DFT results

crystal	symmetry	system	experiment	method	remark	theoretical band gap [eV]
antifluorite Li₂Te	-	-1.2% [111] uniaxial strain	-	GW (G0W0@PBE)	-	3.67
BaCu₂Se₂	I4/mmm	-	BaCu2Se2 (Pnma): band gap = 1.63 eV (diffuse reflectance)	DFT-LDA	doubtful: the gap is so narrow that the bands may be crossed or inverted	0.11